Computed values

## TiP-type HfAs (P63/mmc)
MACE-MPA-0 (machine-learned potential) results
V/N: 20 Å³/atom

## trigonal titanium(IV) oxide (No. 154)
PET-OMAD-S+D3(BJ) (machine-learned potential) results
V/N: 17 Å³/atom
measured: TiO2 (P42/mnm): volume 10.39 Å³/atom (diffraction)